Simulation summary

| crystal | space group | system | functional | remark | result | measured |
|---|---|---|---|---|---|---|
| wurtzite HgSe | - | - | r2SCAN+D3(BJ) | - | volume 29.3 Å³/atom | HgSe (F-43m): volume = 27.98 Å³/atom (diffraction) |
| Ca2TiSnO6 | P4/mmm | - | PBEsol | doubtful | hole mass (harmonic mean over directions) 1.143 m_e | - |
| Ba3ZrSn2O9 | P4/mmm | +1.2% biaxial strain in the (001) plane | rigid-ion Morse (force field) | - | volume 14.5 Å³/atom | - |
| LaIn3 | Pm-3m | - | PBE+SOC | doubtful | density of states within about 0.2 eV of the Fermi level 0.531 states/eV per atom; mean Fermi velocity 5.780 10⁵ m/s | - |
| Ga2PSb | P3m1 | biaxially strained by -1% in the (0001) plane | SevenNet-0 (machine-learned potential) | - | volume 24.5 Å³/atom | - |
| MgZnSeTe | R3m | - | PBEsol | - | elastic Debye temperature 223.2 K | - |
| Cs2SrV4O12 | P4/mmm | +3% uniaxial strain along [001], other dimensions held | GLLB-SC | - | theoretical smallest direct gap 4.324 eV | - |
| RuWN2 | P4/mmm | - | MACE-MPA-0 (machine-learned potential) | - | lowest optical phonon at the zone centre (negative if imaginary) -391.5 cm⁻¹ | - |
| Sn2CO6 | C222 | - | HSE06@PBE | - | theoretical band gap 3.51 eV | - |
| Cs4CdPb3Br12 | Im-3m | biaxially strained by -1.2% in the (001) plane | r2SCAN | - | volume 39.1 Å³/atom | - |
| L12 Ni3Ge | - | 4 GPa | PET-OMAD-S (machine-learned potential) | - | lowest optical phonon at the zone centre (negative if imaginary) 179.6 cm⁻¹ | - |
| C | R-3 | - | HSE06@PBE | - | theoretical band gap 4.66 eV | C (diamond, Fd-3m): band gap = 5.4 eV (298 K) |
| In2Ga4AlN7 | Imm2 | - | PBE | doubtful: it includes the strain energy of another functional's geometry | formation energy -0.37 eV/atom | - |
| ZrTaNb4N6 | P3m1 | 5 GPa | PBE | - | change in volume -1.605 % | - |
| PbSnSTe | Pmmn | +2.4% strain along [001], no Poisson relaxation | PBE | - | theoretical band gap 0.00 eV | - |
| Hf2Ti3B2C3 | Cm | +1% biaxial strain in the (010) plane, other dimensions held | PBE | - | mean distance to the nearest neighbour 2.226 Å; shortest distance from C to its first shell of neighbours 2.154 Å; longest distance from C to its first shell of neighbours 2.359 Å | - |